DFT results

Formula, Space group, observed, Functional, Bulk modulus B [GPa]
Ni₄Ir₄Ge₃Si₅, "Pm, #6", -, MACE-MPA-0 (machine-learned potential), 167
MnIn₂F₄, "I4/mmm, #139", -, CHGNet 0.3.0 (machine-learned potential), 36
InGaPSb, "Pmm2, #25", -, DFT-LDA, 62
Al₂NP, "P-4m2, #115", -, DFT (PBEsol), 125
Zn₄MgS₄Se, "R3m, #160", -, MACE-MPA-0 (machine-learned potential), 64
ordered Ba₀.₅Sr₀.₅Al₄, "Cmmm, #65", -, DFT (PBE), 54
MoW₂TiS₈, "Pmm2, #25", -, GFN1-xTB (tight binding), 56
PCl₃, "P6₃, #173", -, rev-vdW-DF2, 7
Ga2AlAs3, Cm, -, MACE-MPA-0 (machine-learned potential), 72
WN, "P6₃mc, #186", "WN (P-6m2): bulk modulus 342 GPa (powder, hydrostatic volume compression)", MACE-MPA-0 (machine-learned potential), 223
Ni₂PtRu₂Si₁₀, "R3m, #160", -, PET-OMat-S (machine-learned potential), 148
HgMg₃S₂Se₂, "Pmm2, #25", -, PET-OMat-S (machine-learned potential), 48
In₂O₃, "P-3m1, #164", "In2O3 (Ia-3): bulk modulus 184 GPa (powder, synchrotron XRD in diamond anvil cell at room temperature)", DFT (PBEsol), 144
Al₂GaAsSb₂, "Cm, #8", -, DFT (PBEsol), 58
B1 AlN, -, "bulk modulus 295 GPa (powder, diamond anvil cell equation of state)", MEAM (force field), 276
AlIn₂Sb₃, "P3m1, #156", -, DFT-LDA, 49